Crystal & Symmetry & System & Functional & Atomic volume [Å³ per atom] & experimental value \\
\hline
LaLu$_{3}$O$_{6}$ & P3m1, no. 156 & - & MACE-MPA-0 (machine-learned potential) & 14 & - \\
RbLiSr$_{2}$Cl$_{6}$ & P4/mmm, no. 123 & at 3 GPa & PET-MAD-S 1.6 (machine-learned potential) & 32 & - \\
FeCo$_{3}$ & P4/mmm, no. 123 & ε$_{biax}$ = +1% in the (100) plane & GGA-PBE & 11 & - \\
Na$_{2}$SiO$_{3}$ & Cmc2$_{1}$, no. 36 & ε$_{biax}$ = +2% in the (010) plane & GGA-PBEsol & 13 & unstrained Na2SiO3 (Cmc21): volume 12.58 Å³/atom (diffraction) \\
KScCuO3 & Imm2 & - & GGA-PBEsol & 12 & - \\
layered LiMoO2 & R-3m & - & PET-OMAD-S (machine-learned potential) & 9 & - \\
LiTiPt$_{2}$ & Fm$\bar{3}$m, no. 225 & - & MACE-MPA-0 (machine-learned potential) & 15 & - \\
AlB$_{3}$As$_{4}$ & Imm2, no. 44 & - & PBE+D3(BJ) & 19 & - \\
CoTi & Pm-3m & - & GGA-PBEsol & 13 & - \\
ScFeBC & P4mm & - & MACE-MPA-0 (machine-learned potential) & 11 & - \\
CsKAgAuCl6 & F-43m & - & PET-OMAD-S (machine-learned potential) & 26 & - \\
SnGeSi$_{6}$ & P$\bar{4}$2m, no. 111 & uniaxial [110] strain of +1.5% & PW91 & 23 & - \\
MoSTe & P3m1, no. 156 & ε$_{biax}$ = -0.5% in the (0001) plane & PBE+D3(BJ) & 20 & - \\
MnPtAgPb & P4/nmm, no. 129 & - & GGA-PBEsol & 18 & - \\
wurtzite AlSb & P6$_{3}$mc, no. 186 & - & DFT-LDA & 29 & AlSb (F-43m): volume 28.86 Å³/atom (diffraction) \\
CdSn4S2Te3 & I4mm & at 1 GPa & GGA-PBEsol & 27 & - \\
Ni$_{4}$SiGe$_{3}$ & Pm, no. 6 & - & GGA-PBEsol & 13 & - \\
InGa$_{2}$P$_{3}$ & P3m1, no. 156 & - & GFN1-xTB (tight binding) & 23 & - \\
GdYO$_{3}$ & P3m1, no. 156 & - & DFT-LDA & 13 & - \\
PtCu & P3m1, no. 156 & ε$_{biax}$ = +2.25% in the (0001) plane & DFT-LDA & 13 & - \\
LaScAl$_{2}$O$_{6}$ & P4/mmm, no. 123 & at 15 GPa & GGA-PBE & 10 & - \\
RbAlO$_{2}$ & Fd$\bar{3}$m, no. 227 & ε$_{biax}$ = -1.6% in the (111) plane & GGA-PBEsol & 16 & unstrained RbAlO2 (Fd-3m): volume 15.47 Å³/atom (diffraction) \\
NbW$_{6}$ & Fmmm, no. 69 & - & GGA-PBEsol & 16 & - \\
α-Ti & - & - & GGA-PBEsol & 17 & volume 17.66 Å³/atom (diffraction) \\